Computed values

Q: What does SevenNet-l3i5 (machine-learned potential) give for the Ru-Pb compound RuPb2 [No. 140]?
A: The bulk elastic modulus is 84 GPa.

Q: What does PET-OMat-S (machine-learned potential) give for BaHfAs2 (barium hafnium arsenide) [No. 194]?
A: The bulk elastic modulus is 64 GPa.

Task: estimate the PET-OMat-S (machine-learned potential) result for NaIn2I3 [Immm].
Answer: bulk elastic modulus 14 GPa

Q: What does PBEsol give for the Mo-Ru compound MoRu7 [No. 187]?
A: The bulk elastic modulus is 335 GPa.

Q: What does PBEsol+D3 give for RbLiBr2 (rubidium lithium bromide) [No. 71]?
A: The bulk elastic modulus is 16 GPa.

Q: What does PET-OMAD-S (machine-learned potential) give for InAl2GaP2Sb2 [P1]?
A: The bulk elastic modulus is 61 GPa.

Q: What does Stillinger-Weber (force field) give for Cd2Zn4STe4Se [Cm]?
A: The bulk elastic modulus is 60 GPa.

Q: What does PET-OMAD-S (machine-learned potential) give for the Ti-W compound TiW6 [No. 148]?
A: The bulk elastic modulus is 262 GPa.

Q: What does PBEsol give for Ag3AsSe4 [No. 31]?
A: The bulk elastic modulus is 42 GPa.

Q: What does PBEsol give for NbMoGe4 (niobium molybdenum germanide) [No. 12]?
A: The bulk elastic modulus is 167 GPa.

Task: estimate the rev-vdW-DF2 result for In2SeS [No. 187].
Answer: bulk elastic modulus 27 GPa

Task: estimate the PBEsol result for K2CaBr4 (potassium calcium bromide) [No. 12].
Answer: bulk elastic modulus 14 GPa

Q: What does SevenNet-l3i5 (machine-learned potential) give for TaW7As8 (tantalum tungsten arsenide) [No. 8]?
A: The bulk elastic modulus is 166 GPa.

Q: What does PBEsol give for Mg3Cd4ZnO8 (magnesium cadmium zinc oxide) [No. 25]?
A: The bulk elastic modulus is 151 GPa.

Task: estimate the PET-OMat-S (machine-learned potential) result for Sr2CaGa2Ge2 (strontium calcium gallium germanide) [No. 71].
Answer: bulk elastic modulus 39 GPa

Task: estimate the MACE-MPA-0 (machine-learned potential) result for YSi2TaO8 [I-4m2].
Answer: bulk elastic modulus 194 GPa

Q: What does PBEsol give for Ba2CaRuFe2O9 [No. 164]?
A: The bulk elastic modulus is 164 GPa.

Task: estimate the PBEsol result for Al2InSb3 (aluminum indium antimonide) [No. 36].
Answer: bulk elastic modulus 50 GPa

Task: estimate the Stillinger-Weber (force field) result for HgZnS2 (mercury zinc sulfide) [No. 122].
Answer: bulk elastic modulus 75 GPa

Q: What does PBEsol give for Sr6N2BiSb [No. 225]?
A: The bulk elastic modulus is 49 GPa.

Q: What does r2SCAN give for K2AuBr4 (potassium gold bromide) [No. 123]?
A: The bulk elastic modulus is 13 GPa.

Task: estimate the HSE06 result for CrB4 (chromium boride) [No. 58].
Answer: bulk elastic modulus 300 GPa
When CrB4 (Pnnm) is measured, the bulk modulus is 230 GPa (powder, high-pressure X-ray diffraction).

Q: What does PBEsol give for K2SCl4Br2 [No. 87]?
A: The bulk elastic modulus is 15 GPa.

Q: What does SevenNet-l3i5 (machine-learned potential) give for the Pt-Cu compound PtCu4 [No. 139] (remark: doubtful: it relaxed to a cell whose proportions differ from the given one's by over 8%)?
A: The bulk elastic modulus is 163 GPa.

Task: estimate the MACE-MPA-0 (machine-learned potential) result for Zr3Ti3CoSeS [No. 174].
Answer: bulk elastic modulus 145 GPa

Task: estimate the PET-OMat-S (machine-learned potential) result for the La-Sc-Ni compound LaScNi4 [No. 191].
Answer: bulk elastic modulus 97 GPa

Task: estimate the r2SCAN result for Sc4CSeS2 [No. 139].
Answer: bulk elastic modulus 105 GPa

Q: What does PET-OMAD-S (machine-learned potential) give for CaN6 (calcium nitride) [No. 70]?
A: The bulk elastic modulus is 47 GPa.
Experiment gives it a bulk modulus of 31 GPa.

Q: What does PBEsol give for Ga2S2Te [No. 9]?
A: The bulk elastic modulus is 28 GPa.

Task: estimate the HSEsol result for Ca2Cu3AlGe4 (calcium copper aluminum germanide) [No. 115].
Answer: bulk elastic modulus 85 GPa

Q: What does r2SCAN give for ScIn2Al2N5 (scandium indium aluminum nitride) [No. 8]?
A: The bulk elastic modulus is 165 GPa.

Q: What does PET-OMat-S (machine-learned potential) give for Ag4TeSe3S2 [No. 8]?
A: The bulk elastic modulus is 54 GPa.